Computed values

Q: What does DFT-LDA give for wurtzite BAs in P63mc (-2.4% biaxial strain in the (0001) plane)?
A: The calculated band gap is 0.93 eV.
Experiment gives unstrained BAs (zincblende, F-43m) a band gap of 1.82 eV.

Task: estimate the PBEsol0 result for ScAlIn2O6 in R3 (-1.5% uniaxial strain along [0001]).
Answer: calculated band gap 4.85 eV

Q: What does HSEsol give for InGaO3 in Cm (+1% uniaxial strain along [010])?
A: The calculated band gap is 2.70 eV.
Experimentally, unstrained InGaO3 (β-Ga2O3 type, C2/m) has a band gap of 3.3 eV (approximate).

Q: What does r2SCAN meta-GGA give for TiVGa5 in Pmc21?
A: The calculated band gap is 0.00 eV.

Q: What does GLLB-SC give for TlBiS2 in R-3m (at 0.5 GPa)?
A: The calculated band gap is 1.20 eV.
In experiments on TlBiS2 (R-3m) at ambient pressure, the band gap is 0.4 eV.

Q: What does DFT (PBE) give for δ′-Ti2N (-0.75% biaxial strain in the (001) plane)?
A: The calculated band gap is 0.00 eV.

Task: estimate the HSE06 hybrid DFT result for the cesium copper iodide CsCu2I3 in Cmcm, no. 63 (+2.25% biaxial strain in the (010) plane).
Answer: calculated band gap 3.44 eV

Task: estimate the HSE06@PBE result for ZrPtSe4 in P2/c (+0.5% biaxial strain in the (100) plane).
Answer: calculated band gap 0.79 eV

Task: estimate the rev-vdW-DF2 result for orthorhombic MoO3 (+1% uniaxial strain along [100]).
Answer: calculated band gap 1.73 eV
As measured, unstrained MoO3 (orthorhombic layered, Pnma) has a band gap of 3.0 eV.

Task: estimate the PBEsol0 result for the rubidium palladium selenide Rb2Pd3Se4 in Fddd, no. 70.
Answer: calculated band gap 2.51 eV

Task: estimate the DFT-LDA result for a sheet of InSe (+3% biaxial strain in its plane).
Answer: calculated band gap 1.55 eV

Task: estimate the DFT-LDA result for CsRbPtI6 in F-43m (-1.6% biaxial strain in the (111) plane).
Answer: calculated band gap 0.29 eV

Task: estimate the HSE03 result for Mg2SnSiO6 in Cm.
Answer: calculated band gap 3.66 eV

Task: estimate the HSE06@PBE result for high quartz (SiO2).
Answer: calculated band gap 7.38 eV
In experiments on SiO2 (phase not stated), the band gap is 9.0 eV (indirect).

Task: estimate the DFT (PBEsol) result for Si3Ge2Sn in P3m1 (+1% biaxial strain in the (0001) plane) (remark: doubtful: the gap is so narrow that the bands may be crossed or inverted).
Answer: calculated band gap 0.04 eV

Q: What does DFT (PBE) give for InScO3 in P63/mmc (+1% biaxial strain in the (0001) plane)?
A: The calculated band gap is 2.31 eV.